First-principles data

When hexagonal C1 Ga1 O1 Y1 (space group P6_3mc, No. 186) is calculated with DFT-PBEsol, the V/N is 13 Å³ per atom.
When tetragonal Ge1 Nb1 O4 (space group P-42_1m, No. 113) (2:2 superlattice) is calculated with DFT-PBEsol, the V/N is 11 Å³ per atom.
When trigonal Ag2 As2 Ca1 Sr1 (space group P-3m1, No. 164) is calculated with DFT-HSE06, the V/N is 24 Å³ per atom.
When cubic Ba1 Fe1 O6 Ru1 Sr1 (space group F-43m, No. 216) (1:1 superlattice) is calculated with DFT-HSE06 (remark: not the ground state), the V/N is 12 Å³ per atom.
When CdCN2 (space group R-3m) is calculated with DFT (LDA), the V/N is 13 Å³ per atom. In the lab, it shows a volume of 13.10 Å³/atom (diffraction).
When monoclinic Ni1 Pt2 Zr3 (space group P2_1/m, No. 11) is calculated with DFT-HSE06, the V/N is 18 Å³ per atom.
When monoclinic Al2 As1 Bi1 H2 Rb2 (space group Pm, No. 6) (1:1 superlattice) is calculated with DFT-PBEsol, the V/N is 26 Å³ per atom.
When orthorhombic N2 Nb1 Ta1 (space group Pmma, No. 51) (3:3 superlattice) is calculated with DFT-PBEsol, the V/N is 10 Å³ per atom.
We ran DFT-PBEsol on BaSr3In4As4 (space group I4mm) and found that its V/N is 30 Å³ per atom.
We ran PET-MAD-S 1.6 (machine-learned potential) on MoSi2-type Ti2Zn (space group I4/mmm, No. 139) and found that its V/N is 16 Å³ per atom.
We ran DFT-r2SCAN on AlB2-type ZrB2 and found that its V/N is 10 Å³ per atom. Measurements on it find a volume of 10.18 Å³/atom (diffraction).
When trigonal Br1 Ge1 I1 (space group P-3m1, No. 164) (2:2 superlattice) is calculated with rev-vdW-DF2, the V/N is 33 Å³ per atom.
When Sr4SbBiO (space group I4mm) is calculated with DFT-r2SCAN, the V/N is 31 Å³ per atom.
When rhombohedral Pb2 S1 Se1 (space group R-3m, No. 166) (2:2 superlattice) is calculated with DFT-r2SCAN, the V/N is 28 Å³ per atom.
When monoclinic S2 Se2 Sr1 Y2 (space group P2/m, No. 10) (1:1 superlattice) is calculated with DFT-HSE06, the V/N is 29 Å³ per atom.
When orthorhombic Au1 Pd1 Sn8 (space group C222, No. 21) (1:1 superlattice) is calculated with DFT-PBEsol, the V/N is 24 Å³ per atom.
We ran WC on tetragonal Al4 Pd1 Rh1 (space group P4/mmm, No. 123) (1:1 superlattice) and found that its V/N is 17 Å³ per atom.
We ran DFT-PBEsol on trigonal Ag4 Au2 In1 Sn1 (space group P3m1, No. 156) (2:2 superlattice) and found that its V/N is 19 Å³ per atom.
When monoclinic Bi1 Cs2 Pd1 Sb1 (space group C2/m, No. 12) (2:2 superlattice) is calculated with DFT-r2SCAN (remark: doubtful: differences from other cells or methods may come from unequal k-meshes, smearings or other settings), the V/N is 41 Å³ per atom.
When Cu2GeS3 (space group Imm2) is calculated with DFT-r2SCAN, the V/N is 18 Å³ per atom.
When tetragonal Ag2 As1 Ba1 Sb1 (space group I4mm, No. 107) (1:1 superlattice) is calculated with DFT-PBEsol, the V/N is 25 Å³ per atom.
We ran DFT-r2SCAN on LaCuZn2Ge (space group Imm2) and found that its V/N is 19 Å³ per atom.
When Mn2FeGe (space group F-43m) is calculated with DFT-r2SCAN (remark: doubtful: the run may have ended in a false, metastable or unconverged electronic or spin state), the V/N is 13 Å³ per atom.
We ran DFT-r2SCAN on inverse perovskite Sr3SnO and found that its V/N is 27 Å³ per atom.
We ran MACE-MPA-0 (machine-learned potential) on monoclinic Ag2 Al1 O4 Sc1 (space group P2/m, No. 10) (3:3 superlattice) and found that its V/N is 13 Å³ per atom.
When triclinic Ba3 Ca4 Si2 Sn2 Sr1 (space group P1, No. 1) (2:2 superlattice) is calculated with DFT-r2SCAN, the V/N is 35 Å³ per atom.
We ran DFT-r2SCAN on tetragonal Fe1 Ga1 Mn1 Ni4 Si1 (space group P4/mmm, No. 123) (3:3 superlattice) (remark: doubtful: it relaxed to a cell whose proportions differ from the given one's by over 8%) and found that its V/N is 12 Å³ per atom.
When Mo2NiPt (space group Pmm2) (1 + 1 superlattice) is calculated with EAM (force field), the V/N is 15 Å³ per atom.
We ran DFT-PBEsol on monoclinic Rh2 Ti1 (space group C2/m, No. 12) and found that its V/N is 14 Å³ per atom.
We ran DFT-r2SCAN on tetragonal C1 O1 Ti2 (space group P4/mmm, No. 123) and found that its V/N is 10 Å³ per atom.
We ran DFT-PBEsol on Zr2WSiGe (space group P2/m) (4 + 4 superlattice) and found that its V/N is 17 Å³ per atom.
When orthorhombic Cs1 Pt2 Rb3 Sb4 (space group Amm2, No. 38) is calculated with PET-OMat-S (machine-learned potential), the V/N is 39 Å³ per atom.